DFT results

- Ga2In4NSb5 (space group No. 156): GGA-PBEsol volume 29 Å^3/atom
- ordered Cd0.5Hg0.5Te (space group No. 26): Stillinger-Weber (force field) volume 34 Å^3/atom
- klockmannite CuSe (space group No. 194): PET-OMat-S (machine-learned potential) volume 20 Å^3/atom; vs experiment: volume = 19.31 Å³/atom (diffraction)
- Ruddlesden-Popper HfO4Sr2 (space group No. 139): GGA-PBEsol volume 15 Å^3/atom
- Cl2P2PtZr (space group No. 10): GGA-PBE volume 21 Å^3/atom
- half-Heusler BiPtY, ε_biax = -1.5% in the (111) plane: LDA volume 24 Å^3/atom
- BGaN2 (space group No. 156): r²SCAN volume 9 Å^3/atom
- S2Se3TeZn6 (space group No. 8), -2.4% strain applied along the [010] axis: GGA-PBEsol volume 22 Å^3/atom
- ordered SnS0.25Se0.75 (space group No. 6): rev-vdW-DF2 volume 27 Å^3/atom
- CHfN2Ti2 (space group No. 156), +1% strain applied along the [0001] axis: GGA-PBE volume 11 Å^3/atom
- cubic O3PbZr, starting from the Pm-3m structure: GGA-PBE volume 15 Å^3/atom; vs experiment: O3PbZr (Pbam): volume = 14.27 Å³/atom (100 K, diffraction)
- BaMnPb2 (space group No. 139): GGA-PBEsol volume 31 Å^3/atom
- Sc2V2NiCu (space group P4/mmm): GGA-PBEsol volume 15 Å^3/atom
- Ga5N6Y (space group No. 10): PET-OMAD-S (machine-learned potential) volume 10 Å^3/atom
- In2O (space group No. 224): RPBE+D3 volume 23 Å^3/atom
- ordered Sc0.5In0.5N (space group No. 166): AM05 volume 12 Å^3/atom
- BiBrO (space group No. 62): r2SCAN+D3(BJ) volume 22 Å^3/atom; vs experiment: BiBrO (P4/nmm): volume = 20.64 Å³/atom (diffraction)
- MgZnGe2O6 (space group R3), +3% biaxial strain in the (0001) plane: SevenNet-0 (machine-learned potential) volume 11 Å^3/atom
- CdMnSSe (space group No. 8), ε_biax = -1% in the (001) plane: optB88-vdW volume 26 Å^3/atom
- Au4MnO4 (space group No. 121), -0.75% strain applied along the [001] axis: MACE-MPA-0 (machine-learned potential) volume 15 Å^3/atom
- bcc Co: r²SCAN volume 11 Å^3/atom; vs experiment: Co (Fm-3m): volume = 11.13 Å³/atom (diffraction)
- NaAuZnO2 (space group I4mm), at 7.5 GPa: PET-OMAD-S (machine-learned potential) volume 13 Å^3/atom
- MgZnO2 (space group Pmn21): rigid-ion Morse (force field) volume 12 Å^3/atom
- N3Ta2V (space group No. 174): GGA-PBEsol volume 11 Å^3/atom
- TaW (space group No. 156): PET-OMAD-S (machine-learned potential) volume 17 Å^3/atom
- Cs2F6NiTl (space group No. 225): PET-OMat-S (machine-learned potential) volume 18 Å^3/atom
- PbNbO3 (space group Pm-3m): GGA-PBEsol volume 13 Å^3/atom
- GeO6Si2 (space group No. 5), +0.5% strain applied along the [010] axis: LDA volume 12 Å^3/atom
- CuGaSe2 (space group No. 194), ε_biax = +1.5% in the (0001) plane: MACE-MPA-0 (machine-learned potential) volume 24 Å^3/atom; vs experiment: unstrained CuGaSe2 (I-42d): volume = 21.76 Å³/atom (293 K, diffraction)
- beta-GaSe (space group No. 194), ε_biax = +1% in the (0001) plane: LDA volume 24 Å^3/atom; vs experiment: unstrained GaSe (P63/mmc): volume = 24.24 Å³/atom (diffraction)
- ordered Cd0.4Zn0.6S (space group No. 160), ε_biax = +2.4% in the (0001) plane: PET-OMAD-S (machine-learned potential) volume 22 Å^3/atom
- O6RuSr2Ti (space group No. 123): vdW-DF-cx volume 12 Å^3/atom